In the lab, unstrained MoB2 (hexagonal, P6/mmm) shows a band gap of 0 eV (metallic, no gap). With r2SCAN, we obtain for MoB₂ (P6₃/mmc) (at the lattice parameters of CrB₂) a calculated energy band gap of 0.00 eV.

With PBEsol, we obtain for Li₃ScAs₂ (P3̄m1) a single-crystal elastic constant C33 of 116.5 GPa, a single-crystal elastic constant C44 of 51.68 GPa, a ν_VRH of 0.179, a longitudinal acoustic velocity (polycrystalline average) of 5.762 km s⁻¹, a transverse sound velocity v_t of the polycrystalline aggregate of 3.602 km s⁻¹ and a Debye temperature (elastic) of 473.0 K.

Calculations on ordered Cs₀.₅Li₀.₅CuBr₂ (I222) with PBEsol yield a heat of formation of -1.05 eV atom⁻¹.

With LDA, we obtain for V₂CrFe (Fm3̄m) an electronic DOS in a window of about ±0.2 eV centered on the Fermi energy of 0.546 states/eV per atom and a Fermi-surface average of v_F of 2.579 10⁵ m/s.

With rVV10, we obtain for CuAg7S4 (Cm) (remark: doubtful) an average distance between Cu and its 6 nearest neighbours of 2.579 Å.

With r2SCAN+SOC, we obtain for ordered In₀.₇₅Ga₀.₂₅P₀.₂₅As₀.₇₅ (P3m1) (remark: doubtful: the gap is so narrow that the bands may be crossed or inverted) a calculated energy band gap of 0.11 eV.

With vdW-DF-cx, we obtain for CaGa3Al4 (P4/mmm) (on the lattice of SrGa3Al4) an electronic DOS in a window of about ±0.2 eV centered on the Fermi energy of 0.273 states/eV per atom.

With DD-r2SCANH, we obtain for NaRb₂TlF₆ (R3̄) a calculated E_g^dir of 8.983 eV.

With LDA+U, we obtain for Ba2VSbO6 (Fm-3m) a net magnetic moment μ of 0.20 μB per atom.

Calculations on V2Cu3Zn (P4/mmm) with r2SCAN yield a heat of formation of 0.05 eV atom⁻¹.

With TM, we obtain for AgZnAlTe₃ (Cm) (remark: doubtful: it includes the strain energy of another functional's geometry) a heat of formation of -0.25 eV atom⁻¹.

Calculations on ordered Sc₀.₂₅Ga₀.₂₅Al₀.₅N (R3m) (ε_biax = +0.75% in the (0001) plane) with r2SCAN yield a calculated E_g^dir of 3.121 eV.

With PBEsol, we obtain for Sr₂InBiO₆ (C2/m) a bulk modulus B_0 of 128 GPa.

With r2SCAN+SOC, we obtain for ZrTi4VN6 (R3) a volume per atom of 9.8 A^3/atom.

With HSE06, we obtain for GaAlSb2 (C2/m) a calculated energy band gap of 0.54 eV.

In the lab, CsO3I (R3m) shows a band gap of 4.2 eV (powder). With HSEsol, we obtain for CsO₃I (R3m) a calculated E_g^dir of 4.458 eV.